crystal  symmetry  functional  remark  result  measured
SnBiPS  Pmn2_1  HSE06 hybrid DFT  -  computed smallest direct band-gap energy E_g,dir 0.89 eV  -
perovskite CaTiO3  Pnma  r2SCANh  -  computed smallest direct band-gap energy E_g,dir 3.68 eV; density ρ 4.08 g/cm³; formation energy ΔE_cp relative to the most competing phases -33 meV/atom  smallest direct gap = 3.5 eV (orthorhombic perovskite, Gamma-Gamma, approximate), density = 3.98 g/cm³ (perovskite)
ZnAlSbTe  R3m  HSE06 hybrid DFT  -  computed smallest direct band-gap energy E_g,dir 2.01 eV  -
Al6TeO12  R-3  HSE06 hybrid DFT  -  computed smallest direct band-gap energy E_g,dir 5.09 eV; computed band-gap energy (incl. SOC) 5.10 eV; density ρ 4.76 g/cm³; formation energy ΔE_cp relative to the most competing phases 52 meV/atom  -
YVO4  I41/amd  r2SCAN meta-GGA  -  computed smallest direct band-gap energy E_g,dir 3.34 eV  band gap = 3.8 eV (zircon, single crystal, optical absorption and reflectance)
B6O  R-3m  HSE06 hybrid DFT  -  computed smallest direct band-gap energy E_g,dir 2.81 eV  -
TiTaOs4AlSi  P4/mmm  HSE06 hybrid DFT  -  computed smallest direct band-gap energy E_g,dir 0.41 eV; density ρ 15.42 g/cm³; formation energy ΔE_cp relative to the most competing phases 24 meV/atom  -
ordered Cd0.5Zn0.5As2  F222  r2SCANh  -  computed smallest direct band-gap energy E_g,dir 1.72 eV; computed band-gap energy (incl. SOC) 1.17 eV; density ρ 5.68 g/cm³; formation energy ΔE_cp relative to the most competing phases 39 meV/atom  -
Sn3W2O9  C2  r2SCANh  -  computed smallest direct band-gap energy E_g,dir 3.13 eV; computed band-gap energy (incl. SOC) 2.85 eV; density ρ 7.16 g/cm³; formation energy ΔE_cp relative to the most competing phases 113 meV/atom  -
Na2BaS4  I4/mcm  HSE06 hybrid DFT  -  computed smallest direct band-gap energy E_g,dir 3.02 eV; computed band-gap energy (incl. SOC) 2.51 eV  -
Pt2TiO6  P-31m  HSE06 hybrid DFT  -  computed smallest direct band-gap energy E_g,dir 2.37 eV  -
ZnC2  P4_2/mnm  r2SCAN meta-GGA  -  computed smallest direct band-gap energy E_g,dir 3.42 eV  -
Si7As5  P2/m  r2SCAN meta-GGA  -  computed smallest direct band-gap energy E_g,dir 1.47 eV  -
MgSiO3 post-perovskite  Cmcm  r2SCAN meta-GGA  -  computed smallest direct band-gap energy E_g,dir 6.02 eV  MgSiO3 (enstatite, Pbca): band gap = 8.8 eV (300 K, normal-incidence specular reflectance)
LiTaO3  Pnna  HSE06 hybrid DFT  -  computed smallest direct band-gap energy E_g,dir 4.72 eV; computed band-gap energy (incl. SOC) 4.72 eV  LiTaO3 (R3c): smallest direct gap = 4.9 eV (298 K), optical gap = 4.64 eV (single crystal, optical absorption)
NaTaSe2  P6_3/mmc  HSE06 hybrid DFT  -  computed smallest direct band-gap energy E_g,dir 1.70 eV; density ρ 7.49 g/cm³; formation energy ΔE_cp relative to the most competing phases -9 meV/atom  -
CsTlIn2Te4  C2/c  HSE06 hybrid DFT  -  computed smallest direct band-gap energy E_g,dir 1.94 eV; computed band-gap energy (incl. SOC) 1.66 eV  -
KNa2PO4  Pna2_1  r2SCAN meta-GGA  -  computed smallest direct band-gap energy E_g,dir 5.15 eV  -
AgBiTi2O6  Pmc2_1  HSE06 hybrid DFT  -  computed smallest direct band-gap energy E_g,dir 3.57 eV  -
NOF3  R3m  HSE06+D3  -  computed smallest direct band-gap energy E_g,dir 8.44 eV; density ρ 1.71 g/cm³; formation energy ΔE_cp relative to the most competing phases 5 meV/atom  -
ordered MgSe0.5S0.5  R-3m  HSE06 hybrid DFT  -  computed smallest direct band-gap energy E_g,dir 3.71 eV; computed band-gap energy (incl. SOC) 2.75 eV  -
CuC2H6SeCl  P2_1/c  HSE06+D3  -  computed smallest direct band-gap energy E_g,dir 4.24 eV; computed band-gap energy (incl. SOC) 4.21 eV; density ρ 2.69 g/cm³; formation energy ΔE_cp relative to the most competing phases 63 meV/atom  -
Na2PrIO6  P2_1/c  HSE06 hybrid DFT  4f levels left out  computed smallest direct band-gap energy E_g,dir 4.68 eV  -
Ti3V2O11  C2  r2SCAN+U  -  computed smallest direct band-gap energy E_g,dir 2.49 eV  -